First-principles data

According to HSE06, Mn<sub>3</sub>TeO<sub>6</sub> [R-3] has an electronic permittivity of 3.76, a refractive index of 1.94, a birefringence of 0.011, a reflectance below the gap of 0.102 and an electronic polarisability of 14.0 Å³ per formula unit.
At the HSE06 level, V<sub>2</sub>MnAg<sub>2</sub>SrO<sub>8</sub> [C2/c] shows an electronic permittivity of 4.21, a refractive index of 2.05, a birefringence of 0.047, a reflectance below the gap of 0.119 and an electronic polarisability of 23.3 Å³ per formula unit.
At the r2SCAN level, VGaSr<sub>2</sub>O<sub>6</sub> [Fm-3m] shows an electronic permittivity of 5.67, an ionic permittivity of 52.5, a refractive index of 2.38, a birefringence of 0.000, a reflectance below the gap of 0.167 and an electronic polarisability of 16.5 Å³ per formula unit.
According to HSE06, RuLuO<sub>4</sub> [P2<sub>1</sub>/c] has an electronic permittivity of 7.29, a refractive index of 2.70, a birefringence of 0.278, a reflectance below the gap of 0.211 and an electronic polarisability of 11.3 Å³ per formula unit.
At the r2SCAN level, BiMg<sub>2</sub>O<sub>6</sub>P [Cmcm] shows an electronic permittivity of 3.30, an ionic permittivity of 11.8, a refractive index of 1.82, a birefringence of 0.135, a reflectance below the gap of 0.084 and an electronic polarisability of 12.8 Å³ per formula unit.
According to r2SCAN, Ho3PON4 [I4/mcm] (remark: has imaginary modes) has an electronic permittivity of 6.25, a refractive index of 2.50, a birefringence of 0.018, a reflectance below the gap of 0.184, an electronic polarisability of 15.9 Å³ per formula unit and a highest polar longitudinal frequency of 1057 cm-1.
According to r²SCAN and r²SCAN+rVV10, In4Se3S [P63mc] has an electronic permittivity of 6.93, an ionic permittivity of 2.46, a refractive index of 2.63, a birefringence of 0.092, a reflectance below the gap of 0.202 and an electronic polarisability of 36.4 Å³ per formula unit.
In experiments on MnSrO3 (cubic perovskite, Pm-3m), the electronic permittivity is 7.6 (ceramic, 300 K, infrared reflectivity above the phonon frequencies). At the PBEsol+U level, hexagonal MnSrO<sub>3</sub> [P6<sub>3</sub>/mmc] (remark: has imaginary modes) shows an electronic permittivity of 6.35, a refractive index of 2.52, a birefringence of 0.343, a reflectance below the gap of 0.186, an electronic polarisability of 8.84 Å³ per formula unit and a highest polar longitudinal frequency of 814 cm-1.
According to r2SCAN, Sr<sub>5</sub>B<sub>3</sub>O<sub>9</sub>F [Pnma] has an electronic permittivity of 2.84, an ionic permittivity of 7.10, a refractive index of 1.68, a birefringence of 0.030, a reflectance below the gap of 0.065 and an electronic polarisability of 22.6 Å³ per formula unit.
According to r2SCAN, calcite-type GaBO<sub>3</sub> has an electronic permittivity of 3.46, an ionic permittivity of 6.45, a refractive index of 1.86, a birefringence of 0.092, a reflectance below the gap of 0.090 and an electronic polarisability of 4.60 Å³ per formula unit.
At the PBEsol+U level, Ti<sub>2</sub>FeMnO<sub>6</sub> [P1] shows an electronic permittivity of 6.18, an ionic permittivity of 17.1, a refractive index of 2.49, a birefringence of 0.219, a reflectance below the gap of 0.182 and an electronic polarisability of 16.1 Å³ per formula unit.
According to HSE06, Ga(SO₄)F [P-1] has an electronic permittivity of 2.55, a refractive index of 1.60, a birefringence of 0.052, a reflectance below the gap of 0.053 and an electronic polarisability of 6.53 Å³ per formula unit.